Simulation summary

formula; symmetry; system; functional; remark; result; experiment
Ni7Al2Si2 (nickel aluminum silicide); P-6m2; -; vdW-DF; doubtful: it includes the strain energy of another functional's geometry; formation energy from the elements -0.39 eV/atom; -
Co-Ag-Cu compound CoAgCu4; R-3m; -; GGA-PBEsol; -; mean atomic volume 14.6 Å³/atom; -
KLaTi2O6 (potassium lanthanum titanium oxide); P4/mmm; -; r²SCAN; -; formation energy from the elements -3.40 eV/atom; -
Cs2NaAlCl6 (cesium sodium aluminum chloride); Fm-3m; -; GGA-PBE; -; mean atomic volume 28.4 Å³/atom; -
Ti4Cr3N7 (titanium chromium nitride); C2/m; -; GGA-PBEsol; -; mean atomic volume 8.9 Å³/atom; -
cristobalite-like BPO4; -; -; MACE-MPA-0 (machine-learned potential); -; mean atomic volume 11.1 Å³/atom; volume 10.38 Å³/atom (diffraction)
TaO2F; P4/mmm; -1.2% uniaxial strain along [001]; PET-MAD-S 1.6 (machine-learned potential); -; lowest zone-centre optic mode frequency (negative when imaginary) -111.8 1/cm; -
Fe-Pt-Pd-Ni compound Fe3PtPdNi; Pmm2; -; EAM (force field); without LO-TO splitting; top zone-centre optical mode 262 1/cm; -
HfS2 (hafnium sulfide); P6_3/mmc; -; PBE+D3(BJ); -; relative energy (octahedral 1T polymorph taken as zero) 217.2 meV atom⁻¹; -
WMoCo2Al4; Pmm2; +1% biaxial strain in the (001) plane, other dimensions held; PET-OMat-S (machine-learned potential); not the ground state; "energy relative to the unstrained structure 2.961 meV atom⁻¹; mean biaxial stress (tension positive) 3.322 GPa"; -
Li2AuSb (lithium gold antimonide); F-43m; -; r²SCAN; -; "calculated density 7.882 g/cc; average nearest-neighbor distance 2.834 Å; lattice parameter a 6.544 Å; average distance from the Au site to its 8 nearest neighbors 2.834 Å"; a = 6.442 Å (Li2EX series)
PbGeO4; Pmn2_1; on the lattice of SnGeO4; GGA-PBEsol; -; "average nearest-neighbor distance 1.934 Å; average distance from the Pb site to its 6 nearest neighbors 2.102 Å"; -
LiAgCl2; R-3m; -; GGA-PBE; -; theoretical lowest direct bandgap 2.889 eV; -
CdCl2 (cadmium chloride); P-3m1; -; PBE+D3(BJ); -; theoretical lowest direct bandgap 3.603 eV; CdCl2 (R-3m): band gap 6.4 eV (single crystal, near-normal-incidence reflectance)
KMgP; P4/nmm; -4.5% biaxial strain in the (110) plane; GGA-PBE; without LO-TO splitting; top zone-centre optical mode 347 1/cm; -
ordered Ge0.5Si0.5O2; Ima2; -; GGA-PBE; -; formation energy from the elements -2.15 eV/atom; -
CaHfO2F2; R3m; -; LDA; -; "lattice parameter a 3.657 Å; length of lattice vector c 18.04 Å; calculated density 6.877 g/cc; average nearest-neighbor distance 2.123 Å; minimum distance from O to its nearest neighbors 1.948 Å; longest O bond length in the first coordination shell 2.663 Å"; -
BaPbSn2O6; P4/mmm; -; r²SCAN; -; theoretical band gap 1.92 eV; -
Si4Ge5C; R3m; -; r²SCAN; doubtful: it includes the strain energy of another functional's geometry; formation energy from the elements 0.27 eV/atom; -
Fe-Co-Ni-Au compound FeCo2Ni4Au; Pmm2; +2% biaxial strain in the (100) plane; GGA-PBEsol; -; magnetic moment 1.04 μ_B/atom; -
ordered Sn0.5Ge0.5S2; -; 2D sheet, +2% uniaxial strain in its plane, at right angles to a shortest lattice vector, other dimensions held; GGA-PBE; -; "average nearest-neighbor distance 2.487 Å; vertical distance between the top and bottom atoms 2.888 Å; minimum distance from S to its nearest neighbors 2.470 Å; longest S bond length in the first coordination shell 2.609 Å"; -
S; R-3m; -; PET-OMat-S (machine-learned potential); doubtful: it includes the strain energy of another functional's geometry; energy relative to the P3221 phase 519.7 meV atom⁻¹; -
Rb5NaSe3 (rubidium sodium selenide); P-62m; -; GGA-PBE; -; electron band mass 0.27 mₑ; -
Sc2GaAlO6 (scandium gallium aluminum oxide); Cm; -; GGA-PBE; doubtful; hole effective mass m_h* harmonically averaged over directions 3.211 mₑ; -